DFT-PBEsol gives KCe2FeO6 (space group R-3) a C44 of 20.03 GPa, a VRH Poisson's ratio of 0.283, an isotropic aggregate V$_{P}$ of 4.588 km/s, a shear sound speed (polycrystalline) of 2.522 km/s and a Debye temperature from elastic constants of 337.9 K.
DFT-r2SCAN predicts that MnP-type NiSi (space group Pnma) (+1.5% uniaxial strain along [010]) has a volume of 11.9 Å3/atom. Experimentally, unstrained NiSi (Pnma) has a volume of 12.15 Å³/atom (diffraction).
DFT-HSE06 gives ordered In$_{0.6}$Ga$_{0.2}$Al$_{0.2}$P (space group R3m) a theoretical smallest direct gap of 1.620 eV.
DFT (LDA) predicts that ordered Cd$_{0.6}$Hg$_{0.4}$S$_{0.8}$Te$_{0.2}$ (space group Imm2) has a theoretical E$_{gap}$ of 0.00 eV.
DFT-HSE06 gives BaHgF4 (space group P4/mmm) (remark: doubtful: two programs disagree under PBEsol) an imaginary refractive index (193 nm) of 0.357.
PET-MAD-S 1.6 (machine-learned potential) gives BaZnAl3 (space group I-4m2) an E$_{f}$ of -0.25 eV per atom.
DFT-PBEsol predicts that BaZnOTe (space group P63mc) has a compression modulus of 48 GPa.
DFT-HSE06 predicts that SbAlB2P4 (space group Pm) has a theoretical E$_{gap}$ of 0.00 eV.